crystal & space group & case & method & calculated band gap [eV] & measured \\
\hline
rhombohedral Zr2InC & #160 & - & HSE06 & 0.00 & - \\
Sb3O4Br & P4/mmm & - & GW (G0W0 from r2SCAN) & 1.35 & - \\
monoclinic PbZn3TeSSe2 & #8 & - & HSE06 & 1.85 & - \\
cubic BaF2 & #225 & - & revM06 & 10.31 & band gap 10.6 eV \\
HfPbGe2O8 & Cmm2 & - & mBEEF & 1.30 & - \\
monoclinic AlIn3NP3 & #8 & +2.4% shear strain between [100] and [010] & PBE0 & 1.10 & - \\
tetragonal V4CuRe3As4 & #107 & - & r²SCAN & 0.00 & - \\
cubic ZrAuIn & #216 & - & HSE12s & 0.53 & - \\
trigonal LiInS2 & #156 & - & r2SCAN0 & 4.25 & LiInS2 (orthorhombic wurtzite-type (beta-NaFeO2 type), Pna21): band gap 3.72 eV (single crystal, 80 K, optical absorption edge) \\
monoclinic ScLu2AlO6 & #12 & - & HSE06 & 5.53 & - \\
orthorhombic Al3Ni2 & #71 & +2% biaxial strain in the (100) plane & PBEsol & 0.00 & - \\
monoclinic SrCa3Sn2O8 & #6 & - & vdW-DF3-opt1 & 2.71 & - \\
hexagonal Sc2PBi & #194 & +1.5% biaxial strain in the (11-20) plane, other dimensions held & OFR2 & 0.00 & - \\
LaCuS2 & P3m1 & at 1 GPa & r2SCANh & 2.44 & - \\
orthorhombic In & #63 & - & HSE12s & 0.00 & In (phase not stated): band gap 0 eV (a metal, no gap) \\
monoclinic CrGaV2O8 & #12 & - & WC & 1.27 & - \\
Cu2ZnCdV2O8 & C2/m & +1.5% biaxial strain in the (001) plane & HSE06 & 2.41 & - \\
ScGaAlN3 & Imm2 & +1.5% uniaxial strain along [010], other dimensions held & PBEsol & 1.59 & - \\
tetragonal Si5C & #119 & +1.5% biaxial strain in the (001) plane & r²SCAN & 0.00 & - \\
KRb3Pt2H4 & P-4m2 & - & MGGAC & 2.27 & - \\
La4Ag3Zn & P4/mmm & at 2 GPa & revTPSS & 0.00 & - \\
trigonal BaLaGa2Ge2 & #164 & - & AM05 & 0.00 & - \\
FeAu5 & Cmmm & on the lattice of PdAu5 & HSE06 & 0.00 & - \\
Nb3Si5As & C2 & - & LDA & 0.00 & - \\
rhombohedral Ga4AlP2As3 & #160 & - & optB86b-vdW & 0.96 & - \\
hexagonal FrScTe2 & #194 & - & WC & 0.83 & - \\
cubic LiCu3TiTe4 & #215 & - & HSEsol+SOC & 1.64 & band gap 1.34 eV (powder, diffuse reflectance) \\
TaNbCo3Cu & R3m & -1.5% biaxial strain in the (0001) plane & HSE06 & 0.00 & - \\
rhombohedral LaAgSeTe & #166 & - & PBEsol & 1.16 & - \\
MgZn2Se3 & Cm & - & WC & 1.63 & - \\
rhombohedral InCu3O2 & #166 & - & HSE06 & 0.00 & - \\
cubic AlAsO4 & #216 & - & evGW0@PBEsol & 8.55 & - \\